Simulation summary

At the GGA-PBE level, tetragonal Sn2HF (space group #115) (at 6 GPa) shows a V/N of 17.0 Å3/atom.
According to SevenNet-l3i5 (machine-learned potential), triclinic Hf4SO7 (space group #1) (uniaxial [010] strain of -2%) has an elastic strain energy of 2.557 meV atom⁻¹ and a σ_uniaxial (tensile > 0) of -3.325 GPa.
According to r²SCAN, trigonal ZrTaN2 (space group #164) has a V/N of 11.6 Å3/atom.
At the r²SCAN level, Sr2TaSnO6 (space group P4/mmm) (remark: doubtful) shows a DOS near EF (about ±0.2 eV) of 0.175 states/eV per atom.
According to r²SCAN, trigonal ScTa3Fe8 (space group #156) (ferromagnetic order) has a net spin moment of 1.27 μ_B/atom.
At the LDA level, rhombohedral Li2PTaO6 (space group #146) shows an E_form of -2.73 eV atom⁻¹.
According to GGA-PBEsol, trigonal AuSbO2 (space group #156) (remark: doubtful) has a hole effective mass mh* harmonically averaged over directions of 0.978 m₀.
At the PET-OMat-S (machine-learned potential) level, L12 ScAl3 shows a G_VRH of 60.44 GPa, a Hill-averaged Young's modulus of 146.1 GPa, an elastic stiffness coefficient c11 of 167.6 GPa, an elastic stiffness coefficient c12 of 41.36 GPa, an elastic stiffness coefficient c44 of 58.72 GPa and a Hill-averaged Poisson ratio of 0.208. In the lab, it shows a shear modulus of 68.4 GPa (polycrystal, ultrasonic pulse echo), a Young's modulus of 166 GPa (L1_2, 298 K) and a Poisson's ratio of 0.201.